DFT results

Task: estimate the MACE-MPA-0+D3(BJ) (machine-learned potential) result for zinc-blende CdTe (F-43m) (+1% uniaxial strain along [111]).
Answer: average volume per atom 35.2 Å³ per atom
Experimentally, unstrained CdTe (F-43m) has a volume of 34.01 Å³/atom (diffraction).